When Pb2HfTiO6 (space group Pmm2, no. 25) is calculated with PBE (remark: without LO-TO splitting), the highest Γ-point phonon frequency is 702 cm-1.

We ran PBE on ZrSiC2 (space group P3m1, no. 156) (remark: without LO-TO splitting) and found that its highest Γ-point phonon frequency is 792 cm-1.

When Fe4Co3Mn (space group Im-3m) is calculated with PET-OMat-S (machine-learned potential) (remark: without LO-TO splitting), the highest Γ-point phonon frequency is 314 cm-1.

We ran EAM (force field) on TiMoCo6 (space group P4/mmm) (remark: without LO-TO splitting) and found that its highest Γ-point phonon frequency is 320 cm-1.

When Al5GaN6 (space group P31m, no. 157) is calculated with PET-OMat-S (machine-learned potential) (remark: without LO-TO splitting), the highest Γ-point phonon frequency is 710 cm-1.

When TiRuIrAl (space group P4mm, no. 99) (uniaxial strain ∥ [001]: +1.5%) is calculated with PBE (remark: without LO-TO splitting), the highest Γ-point phonon frequency is 392 cm-1.

When KAlMo2O8 (space group P-3m1, no. 164) (P = 3 GPa) is calculated with PBEsol (remark: without LO-TO splitting), the highest Γ-point phonon frequency is 1020 cm-1. In experiments on KAlMo2O8 (P-3m1) at ambient pressure, the highest zone-centre phonon is 1003 cm⁻¹ (powder, 295 K, Raman spectroscopy).

We ran rev-vdW-DF2 on SiC (space group P-6m2, no. 187) (remark: without LO-TO splitting) and found that its highest Γ-point phonon frequency is 999 cm-1. Experiment gives SiC (3-layer polytype, F-43m) a highest zone-centre phonon of 795 cm⁻¹ (Raman).

We ran PET-OMat-S (machine-learned potential) on SmCe (space group P4/mmm) (remark: without LO-TO splitting) and found that its highest Γ-point phonon frequency is 105 cm-1.

We ran r²SCAN on rock-salt AlN (remark: without LO-TO splitting) and found that its highest Γ-point phonon frequency is 458 cm-1. In experiments on AlN (F-43m), the highest zone-centre phonon is 646 cm⁻¹ (film, infrared spectroscopic ellipsometry).

We ran LDA on SrAu5 (space group P6/mmm, no. 191) (uniaxial strain ∥ [0001]: -1.5%) (remark: without LO-TO splitting) and found that its highest Γ-point phonon frequency is 207 cm-1.

We ran PET-OMat-S (machine-learned potential) on ZrNb5CN5 (space group P3m1, no. 156) (remark: without LO-TO splitting) and found that its highest Γ-point phonon frequency is 689 cm-1.